{"compound": "HgCd4Se5", "space_group": "I-4", "method": "PET-OMAD-S (machine-learned potential)", "volume per atom [Å3/atom]": 28.3}
{"compound": "Cd4SSe2Te", "space_group": "P4/mmm", "method": "SG4", "bulk modulus [GPa]": 69}
{"compound": "monoclinic In2Ga3P5", "space_group": "Cm, #8", "method": "r²SCAN", "volume per atom [Å3/atom]": 22.3}
{"compound": "monoclinic Cs2Pb2STe2", "space_group": "C2/m, #12", "method": "AK13", "remark": "doubtful", "directional harmonic mean hole mass ⟨1/m_h*⟩⁻¹ [m₀]": 1.228}
{"compound": "tetragonal Ag2CuAl2", "space_group": "I4/mmm, #139", "method": "HSE", "density of electronic states g(E) within roughly 0.2 eV on either side of the Fermi level [states/eV per atom]": 0.288, "elastic modulus C11 [GPa]": 75.54, "elastic modulus C12 [GPa]": 122.2, "elastic modulus C13 [GPa]": 77.54, "elastic modulus C33 [GPa]": 166.5, "elastic modulus C44 [GPa]": 62.32}
{"compound": "orthorhombic Ag9Cu", "space_group": "Pmmm, #47", "method": "EAM (force field)", "remark": "doubtful: it relaxed to a cell whose proportions differ from the given one's by over 8%; without LO-TO splitting", "highest-frequency Γ mode without LO–TO splitting [1/cm]": 179}
{"compound": "trigonal Ta3V7FeAl", "space_group": "P3m1, #156", "method": "GGA-PBEsol", "volume per atom [Å3/atom]": 14.1}
{"compound": "tetragonal MgFe2Pd9", "space_group": "I4/mmm, #139", "system": "I4/mmm order with 67% unlike pairs", "method": "r²SCAN", "volume per atom [Å3/atom]": 14.6}
{"compound": "monoclinic Bi2Sb4SeTe8", "space_group": "Cm, #8", "system": "+3.6% biaxial strain in the (001) plane, other dimensions held", "method": "TPSSh", "theoretical band gap E_g [eV]": 0.59}
{"compound": "tetragonal Cu2GeP2", "space_group": "I-42d, #122", "method": "GGA-PBEsol", "enthalpy of formation [eV/atom]": -0.01}
{"compound": "rhombohedral Ba3Cr2O8", "space_group": "R-3m, #166", "method": "r²SCAN", "volume per atom [Å3/atom]": 15.7, "experimental value": "volume 15.74 Å³/atom (diffraction)"}
{"compound": "rhombohedral In2AlGaSe6", "space_group": "R3m, #160", "system": "+1.5% uniaxial strain along [11-20]", "method": "r2SCAN+D3(BJ)", "⟨ε_⊥⟩ [%]": -0.435}
{"compound": "hexagonal UAgGa", "space_group": "P6_3/mmc, #194", "method": "PBEsol+D3(BJ)-ATM", "theoretical band gap E_g [eV]": 0.00}
{"compound": "trigonal CsGeBiI6", "space_group": "P312, #149", "method": "HISS", "elastic modulus C33 [GPa]": 9.42, "elastic modulus C44 [GPa]": 3.74, "Poisson's ratio (Hill)": 0.331, "longitudinal sound speed in the polycrystalline material [km/s]": 1.826, "transverse wave speed c_T in a polycrystalline solid [km/s]": 0.917, "Debye temperature from elastic wave velocities [K]": 82.48}
{"compound": "tetragonal RbMnS2", "space_group": "I-4m2, #119", "system": "on the lattice of RbMnSe2", "method": "SCAN", "net spin moment [μB/atom]": 1.00}
{"compound": "B2 ScSb", "method": "LAK", "volume per atom [Å3/atom]": 24.4, "experimental value": "ScSb (Fm-3m): volume 25.05 Å³/atom (diffraction)"}
{"compound": "orthorhombic Ir2Sn", "space_group": "Pnma, #62", "method": "GGA-PBEsol", "theoretical band gap E_g [eV]": 0.00}
{"compound": "monoclinic Sn2SeTe", "space_group": "Cm, #8", "system": "+1% uniaxial strain along [100], other dimensions held", "method": "rev-vdW-DF2", "remark": "doubtful: the gap is so narrow that the bands may be inverted", "conduction-band effective mass [m₀]": 0.18}
{"compound": "Sr2InAg4Ga3", "space_group": "P-4m2", "method": "SCAN", "n(589 nm)": 1.433, "n(193 nm)": 1.009, "k (193 nm)": 1.635}
{"compound": "Zr4Si4Te2SeS", "space_group": "Aem2", "method": "GGA-PBEsol", "density of electronic states g(E) within roughly 0.4 eV on either side of the Fermi level [states/eV per atom]": 0.195, "energy relative to the ordered I4mm structure [meV per atom]": 4.597}
{"compound": "tetragonal RuNi3Cu4", "space_group": "P-4m2, #115", "method": "r²SCAN", "remark": "doubtful", "orbital magnetic moment of the most magnetic element [μB]": 0.083}
{"compound": "trigonal PbCd2S3", "space_group": "P3m1, #156", "method": "PET-OMAD-S (machine-learned potential)", "enthalpy of formation [eV/atom]": -0.51}
{"compound": "orthorhombic CS2", "space_group": "Cmce, #64", "system": "+4.5% biaxial strain in the (010) plane", "method": "r2SCAN+D3(BJ)", "theoretical band gap E_g [eV]": 3.33}
{"compound": "Al2Ga2N3As", "space_group": "P3m1", "method": "r²SCAN", "density of electronic states g(E) within roughly 0.2 eV on either side of the Fermi level [states/eV per atom]": 0.091}
{"compound": "monoclinic SrCa2Te3", "space_group": "C2/m, #12", "system": "C2/m order", "method": "MACE-MPA-0 (machine-learned potential)", "transverse wave speed c_T in a polycrystalline solid [km/s]": 2.259, "Debye temperature from elastic wave velocities [K]": 228.7}
{"compound": "β-Li3TaO4", "system": "-2% uniaxial strain along [100]", "method": "HSE", "longest Li bond length in the first coordination shell [Å]": 2.244, "⟨ε_⊥⟩ [%]": 0.691}
{"compound": "triclinic Cs2NaLi2Br5", "space_group": "P1, #1", "system": "-1.5% uniaxial strain along [100]", "method": "HSE12", "theoretical E_g (direct) [eV]": 5.828}
{"compound": "monoclinic Ba2HfZrSb4", "space_group": "P2/m, #10", "method": "PET-MAD-S 1.6 (machine-learned potential)", "bulk modulus [GPa]": 50}
{"compound": "rhombohedral BaIrF6", "space_group": "R-3m, #166", "system": "+3% uniaxial strain along [11-20], other dimensions held", "method": "r²SCAN", "nearest-neighbor distance averaged over all atoms [Å]": 2.059, "min. Ir–1NN distance [Å]": 1.956, "longest Ir bond length in the first coordination shell [Å]": 1.959}
{"compound": "tetragonal Ni3Pt5Si4", "space_group": "I-42m, #121", "system": "I-42m order with 75% unlike pairs", "method": "r²SCAN", "theoretical band gap E_g [eV]": 0.00}
{"compound": "cubic CaF2", "space_group": "Fm-3m, #225", "system": "-3% biaxial strain in the (110) plane", "method": "SCAN+rVV10", "directional harmonic mean hole mass ⟨1/m_h*⟩⁻¹ [m₀]": 1.842, "strain energy [meV per atom]": 13.06, "mean in-plane stress σ_∥ (positive = tensile) [GPa]": -5.504}
{"compound": "C18H8N4O2", "space_group": "C2/m", "system": "-1% uniaxial strain along [100]", "method": "r2SCAN+D3(BJ)", "volume per atom [Å3/atom]": 9.5, "experimental value": "unstrained C18H8N4O2 (C2/m): volume 10.04 Å³/atom (296 K, diffraction)"}